When hexagonal FrLaS2 [P6_3/mmc] (constrained to the FrLuS2 lattice) is calculated with HSE06, the calculated minimum vertical band gap is 3.029 eV. When MgLu2GeO6 [R3] (+2.4% biaxial strain in the (0001) plane, other dimensions held) is calculated with HSE06, the calculated minimum vertical band gap is 5.467 eV. When Cs2NaInBr4 [P2/m] (on the lattice of Cs2NaInI4) is calculated with HSE06, the calculated minimum vertical band gap is 4.087 eV. When 2H-WSe2 (-1% axial strain in the [0001] direction) is calculated with TASK, the calculated minimum vertical band gap is 1.693 eV. As measured, unstrained WSe2 (2H, P63/mmc) has a smallest direct gap of 1.73 eV. We ran AM05 on RbTlBa2Br6 [R3] (on the lattice of KTlBa2Br6) and found that its calculated minimum vertical band gap is 4.375 eV. When tetragonal AuScTe2 [I-42d] is calculated with rSCAN, the calculated minimum vertical band gap is 1.511 eV. When tetragonal CsLiZnSe2 [I-4m2] is calculated with DSH, the calculated minimum vertical band gap is 3.906 eV. When LiH [R3m] is calculated with M06-2X, the calculated minimum vertical band gap is 6.603 eV. We ran TASK on H2SeCl [P1] (at 2 GPa) and found that its calculated minimum vertical band gap is 3.366 eV. When SrInGeH [P3m1] is calculated with HSE06, the calculated minimum vertical band gap is 1.127 eV. We ran SCAN on Ca2TaNO3 [Cmcm] and found that its calculated minimum vertical band gap is 1.369 eV. When HfO2 [P42/nmc] (+3% uniaxial strain along [001]) is calculated with HSE06, the calculated minimum vertical band gap is 6.474 eV, the strain energy is 8.122 meV per atom and the σ (uniaxial, tension positive) is 7.951 GPa. In experiments on unstrained HfO2 (monoclinic, P21/c), the smallest direct gap is 5.61 eV (powder, 300 K, diffuse reflectance). We ran HSE06+D3(BJ) on HgHI [P1] and found that its calculated minimum vertical band gap is 2.737 eV. When stannite Cu2CdGeSe4 is calculated with PBE0, the calculated minimum vertical band gap is 1.469 eV. Measurements on Cu2CdGeSe4 (I-42m) find a band gap of 1.29 eV (300 K). We ran r2SCAN on tetragonal BaTa2O6 [P4/mmm] (constrained to the SrTa2O6 lattice) and found that its calculated minimum vertical band gap is 3.127 eV. In experiments on unstrained BaTa2O6 (tetragonal, P4/mbm), the band gap is 3.8 eV. When monoclinic BeZn2CdSeTe3 [Pm] (pressure: 2 GPa) is calculated with HSE06, the calculated minimum vertical band gap is 1.847 eV.